Calculated properties

According to WC, Fe2CoGe (F-43m, #216) has a DOS near EF (about ±0.4 eV) of 0.646 states/eV per atom, a spin polarisation near the Fermi level of -3.31 % and a max. atomic spin moment ms of 2.536 μB. At the r²SCAN level, a neutral vacancy on the Zn sublattice in Pd2NiZn (Fm-3m, #225) (periodic cell with 32 atoms) (remark: doubtful: the run may have ended in a false, metastable or unconverged electronic or spin state) shows a DOS near EF (about ±0.4 eV) of 0.785 states/eV per atom, a spin polarisation near the Fermi level of -72.99 %, a total spin moment ms of the cell of 8.087 μB and a max. atomic spin moment ms of 0.918 μB. At the mTASK level, an As-on-Se substitution (next to 3 Bi) in Ca2Bi2Se5 (P-3m1, #164) (20% As substitution) shows a calculated largest energy gap near the Fermi level of 0.850 eV and a calculated electronic gap between occupied and empty levels of 0.000 eV. At the vdW-DF-C09 level, the (100) RbAgO2 surface (C2/c, #15) (13.1 Å slab) shows a conduction band minimum below the vacuum level of 3.12 eV. At the r²SCAN level, the (11-20) Ti2CSb surface (R-3m, #166) (6.4 Å slab) shows an average nearest-neighbor distance of 2.272 angstrom, a height difference between the highest and lowest nuclei in the film of 5.384 angstrom and a minimum distance between any two atoms of 2.035 angstrom. According to r²SCAN, In substituting for W in MnP-type WP (Pnma) (1 in 16) has an a of 5.790 angstrom, a length of lattice vector b of 3.293 angstrom, a c-axis lattice parameter of 6.220 angstrom, an average of the 6 shortest interatomic distances from the doping site of 2.623 angstrom and a relative change in volume per atom of 1.975 %. According to HSE06, the (010) surface of W2Ga2Al7 (C2/m) (4.1 Å film) has a work function Φ of 3.87 eV. At the HSE06 level, Co2In3 (P-3m1, #164) (remark: doubtful: it includes the strain energy of another functional's geometry) shows a ΔHf of 0.06 eV per atom. At the r²SCAN level, the (110) Fe5Sb4 surface (I4/m, #87) (6.5 Å slab) (remark: doubtful) shows a work function Φ of 4.53 eV. At the PBEsol level, a S-on-O substitution (6-fold site) in Ba3SrTa2O9 (P-3m1, #164) (1 of 27 replaced) shows a substitution energy E_sub of 2.60 eV. According to PBEsol, a Hf-on-Ca substitution (3-fold site) in Ca5Au2 (P-1, #2) (1 of 20 replaced) has a substitution energy E_sub of 1.59 eV. According to PBEsol, Ti5Mo3 (P4/mmm, #123) (remark: without LO-TO splitting) has a top zone-centre optical mode of 276 cm^-1. According to r²SCAN, MgY2Pd3Al4 (P-4m2, #115) has an a of 4.112 angstrom and a c-axis lattice parameter of 11.27 angstrom. At the PET-OMAD-S (machine-learned potential) level, the (10-10) Ag3AuSe2 surface (R32, #155) (4.2 Å slab) shows a surface energy of 0.22 J m⁻². At the r²SCAN level, a Ca-on-Hf substitution in polar orthorhombic HfO2 (Pca21, #29) (1 of 8 replaced) shows a calculated largest energy gap near the Fermi level of 4.184 eV and a calculated electronic gap between occupied and empty levels of 0.250 eV. In the lab, undoped HfO2 (phase not stated) shows a band gap of 5.8 eV (approximate). According to rev-vdW-DF2, La5As4Bi (I4/mmm, #139) has a DOS near EF (about ±0.2 eV) of 0.099 states/eV per atom. At the r²SCAN level, the (110) ZnGaBi surface (F-43m, #216) (4.6 Å slab) shows a calculated minimum direct band gap of 0.545 eV. According to HISS, the (100) surface of Sc2In3 (P4/m) (17.7 Å film) has a DOS near EF (about ±0.2 eV) of 0.479 states/eV per atom. According to LDA, Mn2SnF6 (P-31m) has a max. atomic spin moment ms of 4.846 μB. At the PET-OMat-S (machine-learned potential) level, ZrFe6Ge6 (P6/mmm, #191) (remark: not the ground state) shows a cell volume per atom of 13.8 Å³ per atom. Experiment gives it a volume of 13.59 Å³/atom (diffraction). At the mBEEF level, a neutral vacancy on the Ga sublattice (next to 2 N) in GaAlNP (Cm, #8) (36-atom supercell, referenced to the pure elements) (remark: doubtful: it includes the strain energy of another functional's geometry) shows a formation energy E_f of 3.24 eV. At the LDA+U level, PuCl3 (P63/m, #176) shows a max. atomic spin moment ms of 5.111 μB. According to optB88-vdW, a neutral Ag-on-Sb antisite in Au2AgInSb (P3m1) (30-atom cell) has a DOS near EF (about ±0.4 eV) of 0.348 states/eV per atom. According to r²SCAN, YPo (Fm-3m) has an a of 6.336 angstrom, a mass per unit volume of 7.777 g/cm³, an average nearest-neighbor distance of 3.168 angstrom and a minimum distance between any two atoms of 3.168 angstrom. Experimentally, YPo (Fm-3m) has a = 6.251 Å (X-ray diffraction).